Computed values

## Ta2V2GeSi in P4mm
optPBE-vdW results
formation energy: -0.42 eV per atom

## Ti2Bi5O12 in C2/m, No. 12
LDA results
formation energy: -1.89 eV per atom

## Na2LiAsSe4 in I-4
PET-OMat-S (machine-learned potential) results
formation energy: -0.70 eV per atom

## CaAg in Cmcm, No. 63
AM05 results
formation energy: -0.28 eV per atom
experiment: formation enthalpy = -56 kJ/mol, or -0.29 eV per atom (by solution calorimetry)

## YTi2N3 in P-3m1, No. 164
r2SCAN+SOC results
formation energy: -1.85 eV per atom

## KNO2 in Cm, No. 8
LDA results
formation energy: -1.29 eV per atom
experiment: formation enthalpy = -370.2 kJ/mol (monoclinic, 298 K)

## Ta2Ru in P4/mmm, No. 123
PBEsol results
formation energy: -0.25 eV per atom

## Hf3TiCN3 in P3m1
r2SCAN results
formation energy: -1.57 eV per atom

## NaPbSb in P4/nmm, No. 129
r2SCAN results
formation energy: -0.22 eV per atom

## Ca2AsPS6 in R3
MACE-MPA-0+D3(BJ) (machine-learned potential) results
formation energy: -1.01 eV per atom

## BaAsBS4 in C2/m
SCAN results
remark: doubtful: it includes the strain energy of another functional's geometry
formation energy: -1.05 eV per atom

## Zn6S5Se in C222
r2SCAN+rVV10 results
remark: doubtful: it includes the strain energy of another functional's geometry
formation energy: -0.98 eV per atom